First-principles data

| compound | symmetry | system | experiment | method | remark | result |
|---|---|---|---|---|---|---|
| P2O3 | Fd-3m | - | P2O3 (P21/m): formation enthalpy -1.6998 eV/atom (298 K) | rev-vdW-DF2 | - | formation energy -1.64 eV per atom |
| wurtzite GaP | P63mc | -1% biaxial strain in the (10-10) plane | unstrained GaP (F-43m): volume 20.24 Å³/atom (diffraction) | GFN1-xTB (tight binding) | - | volume 22.2 Å³ per atom |
| Ru4GeSi | P-6m2 | - | - | r2SCAN meta-GGA | - | density of states within about 0.2 eV of the Fermi level 0.901 states/eV per atom; spin polarisation near the Fermi level -47.55 %; largest spin moment on one atom 1.025 μB |
| Hf2TiSiO8 | I-4m2 | - | - | DFT (PBE) | - | formation energy -3.21 eV per atom |
| wurtzite gallium arsenide | - | - | GaAs (F-43m): volume 22.59 Å³/atom (diffraction) | DFT-LDA | - | volume 22.1 Å³ per atom |
| Nb2CSi | R-3m, No. 166 | - | - | r2SCAN meta-GGA | - | lattice constant a 3.206 Å; lattice constant c 19.13 Å; density 6.610 g/cm³; mean distance to the nearest neighbour 2.327 Å |
| SnSi3Ge4 | Amm2 | -1% biaxial strain in the (001) plane | - | GFN1-xTB (tight binding) | - | energy relative to the unstrained cell 1.511 meV/atom; mean in-plane stress, positive in tension -1.025 GPa |
| GaAlAs2 | P3m1 | P3m1 order with 33% unlike pairs | - | GFN1-xTB (tight binding) | - | volume 22.8 Å³ per atom |
| NiGeAs | F-43m, No. 216 | - | - | SevenNet-0 (machine-learned potential) | without LO-TO splitting | highest zone-center phonon frequency 169 cm⁻¹ |
| BaSrTiSnO6 | I-4, No. 82 | - | - | r2SCAN meta-GGA | doubtful | hole mass (harmonic mean over directions) 1.186 m_e |
| Al4PAs3 | P-43m, No. 215 | +1% uniaxial strain along [001] | - | r2SCAN meta-GGA | - | volume 22.4 Å³ per atom |
| Ta3Pt3Ge2Si | P-6, No. 174 | - | - | DFT (PBE) | doubtful: it includes the strain energy of another functional's geometry | formation energy -0.46 eV per atom |